| compound | space group | theory | net spin moment [Bohr magnetons per atom] | lab value |
|---|---|---|---|---|
| Fe5Sn | Cmmm | DFT (r2SCAN) | 2.2 | - |
| BaCoPuO₅ | C2/c, monoclinic | r2SCAN+U | 0.6 | - |
| Nb₃VMo | C2/m, monoclinic | DFT (r2SCAN) | 0.0 | - |
| CeHBrCl | P63mc | r2SCAN+rVV10 | 0.0 | - |
| Y₃Co₄ | Immm, orthorhombic | DFT (r2SCAN) | 0.0 | - |
| PaUTi₂O₈ | P1, triclinic | r2SCAN+U | 0.0 | - |
| NaFeTc₂O₈ | C2/m, monoclinic | r2SCAN+U | 0.2 | - |
| Hf₃Fe₇Co₂ | R-3m, rhombohedral | DFT (r2SCAN) | 1.4 | - |
| KPdU₂S₄ | Cmcm, orthorhombic | DFT (r2SCAN) | 0.6 | - |
| Fr2TlCrF6 | Fm-3m | r2SCAN+U | 0.3 | - |
| Ni₅GeTe₂ | I4/mmm, tetragonal | r2SCAN+rVV10 | 0.0 | - |
| Sc₆ON₂ | C2/m, monoclinic | DFT (r2SCAN) | 0.0 | - |
| Na₂CeNp₂S₆ | C2/m, monoclinic | r2SCAN+rVV10 | 0.7 | - |
| MoFe₄Ni₁₅ | P4/mmm, tetragonal | DFT (r2SCAN) | 1.1 | - |
| Ba₄PdTeI₂ | P2/m, monoclinic | r2SCAN+rVV10 | 0.2 | - |
| RbAu2F8 | P-1 | DFT (r2SCAN) | 0.1 | - |
| Ni₈CuB₂ | C2/m, monoclinic | DFT (r2SCAN) | 0.1 | - |
| Sr₆Ga₂Al | Immm, orthorhombic | DFT (r2SCAN) | 0.0 | - |
| ordered Ba₀.₅Sr₂.₅Ga₂ | C2/m, monoclinic | DFT (r2SCAN) | 0.1 | - |
| Li4MnSn2Se7 | Cc | r2SCAN+rVV10 | 0.0 | - |
| Cu2ScCrO4 | P-3m1 | r2SCAN+U | 0.4 | - |
| LuFe₂O₄ | P1, triclinic | r2SCAN+U | 0.0 | LuFe2O4 (R-3m): net moment 0.414 μB/atom (a saturated moment, from the magnetisation) |
| BaEuSiS4 | P21/m | r2SCAN+rVV10 | 1.0 | - |
| CeBiBr₆ | C2/m, monoclinic | r2SCAN+rVV10 | 0.0 | - |